{"compound": "PbVO2(SeO3)F", "space_group": "Pbca", "method": "r2SCAN0", "unit-cell edge length a [Å]": 8.116, "b [Å]": 12.953, "lattice parameter c [Å]": 9.820, "observed": "a = 8.147, b = 13.026, c = 9.812 Å (293 K, diffraction, on the paper's own axes)"}
{"compound": "Heusler Rh2MnSn", "method": "r2SCAN+D3", "formation energy per atom [eV atom⁻¹]": -0.62}
{"compound": "Ba2V2Te2O11", "space_group": "P2_1/m", "method": "PBE0", "unit-cell edge length a [Å]": 7.586, "b [Å]": 7.695, "lattice parameter c [Å]": 9.667, "β [deg]": 94.07}
{"compound": "CsSbS2", "space_group": "P21/c", "method": "revPBE+D3", "formation energy per atom [eV atom⁻¹]": -0.77}